1. L10 NiPt (space group P4/mmm): r2SCAN meta-GGA ΔE for the lowest-energy site swap of two unlike atoms 0.58 eV
2. orthorhombic Ba4Mg2Cd2SbAs3F4 (space group Cmm2, orthorhombic): r2SCAN meta-GGA decomposition energy (negative if stable) 7 meV per atom
3. triclinic uranyl sulfate (space group P-1, triclinic): r2SCAN+rVV10 volume per atom 14.7 Å³/atom; vs lab value: UO2(SO4) (P21/c): volume = 15.08 Å³/atom (diffraction)
4. cubic IrSn2 (space group Fm-3m, cubic): r2SCAN meta-GGA compression modulus 130 GPa
5. Ac2O3 (space group R-3c): HSE06 hybrid DFT E_form -3.36 eV/atom
6. tetragonal Cu4SiP8 (space group I4_1/a, tetragonal): HSE06 hybrid DFT volume per atom 16.4 Å³/atom
7. cubic SrMgZn3Se5 (space group P2_13, cubic): r2SCAN+rVV10, with faces that a learned potential relaxed and DFT didn't formation energy of a 5 nm nanoparticle from MLIP-relaxed slabs (no DFT relaxation) -1.068 eV/atom
8. orthorhombic Nb2Au (space group Cmme, orthorhombic): r2SCAN meta-GGA E_form -0.08 eV/atom
9. trigonal Ti6C5N2 (space group P-3m1, trigonal): r2SCAN+rVV10 density ρ 4.80 g/cm3, atomization energy per atom 6.97 eV/atom, DOS at the Fermi level 0.157 per eV per atom
10. triclinic Sc17Ti4Ta4C21 (space group P-1, triclinic): r2SCAN meta-GGA E_form -0.74 eV/atom
11. monoclinic RbLi2Bi2SbTe3Se3 (space group Cm, monoclinic): r2SCAN+rVV10 density ρ 5.50 g/cm3, decomposition energy (negative if stable) 51 meV per atom, atomization energy per atom 2.98 eV/atom
12. rhombohedral Li3Ca9Nd3Mg34Zn9 (space group R3m, rhombohedral): r2SCAN meta-GGA (remark: 4f moments left out; the magnetic order is undecided) maximum local magnetic moment 0.11 Bohr magnetons, volume magnetization μ0M 0.01 T, absolute spin polarisation at the Fermi level 0.00 %